* strontium lead oxide Sr2PbO4 [Pbam, orthorhombic]: DFT-HSE06 calculated lowest direct bandgap 2.83 eV; vs experiment: band gap = 1.75 eV (orthorhombic Pbam, powder, 300 K, UV-Vis diffuse reflectance)
* Hf-Ga compound Hf2Ga [I4/mcm, tetragonal]: DFT-r2SCAN ΔH_f -0.5 eV/atom
* Ag3SbS4 [Pmn21, orthorhombic]: DFT-HSE06 calculated VBM–CBM gap 1.2 eV
* Ca-Pd-Al compound CaPd2Al [P63/mmc, hexagonal]: DFT-r2SCAN ρ(300 K) for 8 nm × 8 nm wire (r2SCAN, SOC-corrected where applicable) 14.7 micro-ohm cm, τ_Drude (300 K, r2SCAN, SOC-corrected where applicable) 14.0 fs, r2SCAN Ziman electron-phonon resistivity at 77 K, SOC-corrected where applicable 1.64 micro-ohm cm, unscreened plasma frequency (r2SCAN, spin-orbit corrected where applicable) 6.26 eV, relative increase in electron-phonon resistivity with temperature at room temperature in r²SCAN (spin-orbit correction included, if any) 0.355 % per K, resistivity along the most resistive direction divided by that along the least resistive (r²SCAN, any spin-orbit correction included) 2.25
* Mg2Te3O8 [C2/c, monoclinic]: DFT-HSE06 κ_L along a at room temperature (HSE06, BTE) 2.96 W/mK, b-axis lattice thermal conductivity at room temperature (HSE06, phonon BTE) 2.32 W/mK, phonon thermal conductivity along c at room temperature from Boltzmann transport calculations with the HSE06 hybrid functional 3.09 W/mK, phonon mean-free-path at a normalised accumulated thermal conductivity of 0.5 at room temperature (Peierls–Boltzmann equation, HSE06) 24.1 nm, Tr(κ_L)/3 of the isotope-pure crystal at room temperature from the phonon Boltzmann equation with HSE06 2.76 W/mK, 4ph share of the total scattering rate of heat-carrying phonons at room temperature (HSE06 phonon BTE) 7.2 %
* rubidium bismuth selenide RbBi4Se7 [C2/m, monoclinic]: Boltzmann equation in r2SCAN+rVV10 wave-like tunneling fraction of the lattice thermal conductivity at room temperature from the Boltzmann transport equation with r2SCAN 29.88 %, lattice thermal conductivity anisotropy ratio κ_max/κ_min at room temperature (BTE, r2SCAN) 2.91, minimum over directions of the lattice thermal conductivity κ_l at room temperature from r2SCAN Boltzmann transport 0.40 W/mK, mean relative phonon linewidth at room temperature (BTE, r2SCAN) 5.10 %, orientation-averaged phonon thermal conductivity at room temperature from r²SCAN Boltzmann transport calculations 0.69 W/mK
* HgZn3S4 [Pmn21]: DFT-HSE06 calculated lowest direct bandgap 2.39 eV, mass density 5.12 g/cm³, E_compound − E_competing phases 8 meV per atom
* stannite Cu2ZnSiTe4: derived from AMSET without the carriers' screening of phonons (r2SCAN's bands fitted to HSE06's, with spin-orbit coupling), and from the phonons' Boltzmann equation (r2SCAN+rVV10) peak p-type ZT at 600 K with the lattice thermal conductivity scaled from 300 K 0.366